First-principles data

Calculations on BiCaRbF<sub>6</sub> in P-6 with r²SCAN yield a mass per unit volume of 5.72 g/cm^3 and a cohesive energy of 4.39 eV per atom.
Calculations on AgAuZn2 in Fm-3m with r²SCAN yield a shear modulus of elasticity of 27 GPa and a Young's modulus of elasticity of 74 GPa.
With r²SCAN, we obtain for CuNiTi in I4mm a shear modulus of elasticity of 67.1 GPa and a Young's modulus of elasticity of 178 GPa.
With HSE, we obtain for In<sub>2</sub>CuLiSe<sub>4</sub> in I-4 a calculated energy band gap of 1.53 eV. When In2CuLiSe4 (alloy, I-42d) is measured, the band gap is 1.5 eV.
Calculations on NiK<sub>2</sub>I<sub>6</sub> in P4/mnc with HSE yield a calculated E<sub>g</sub> (direct) of 0.64 eV.
With r2SCANh, we obtain for FeScO<sub>4</sub>H<sub>2</sub> in Cc an E<sub>g</sub> (r2SCANh) of 3.49 eV.
Calculations on IrErSb in F-43m with r2SCAN+rVV10 (remark: 4f moments left out) yield a net spin moment of 0.00 Bohr magnetons per atom.
Calculations on SnCs<sub>4</sub>Cl<sub>6</sub> in R-3c with r2SCAN+rVV10 yield a cell volume per atom of 36.6 Å3/atom.
Calculations on V<sub>2</sub>ThCoO<sub>8</sub> in I-4m2 with r2SCAN+U yield a cell volume per atom of 13.3 Å3/atom.
With r²SCAN, we obtain for Th<sub>2</sub>PbO<sub>4</sub>F<sub>2</sub> in Pmmn a calculated energy band gap of 4.12 eV.
Calculations on Sc<sub>2</sub>CuKSe<sub>4</sub> in Cmcm with r2SCAN+rVV10 yield a cell volume per atom of 22.7 Å3/atom.
With r2SCAN+D4, we obtain for lutetium trihydroxide in P1 a formation energy of -2.07 eV per atom.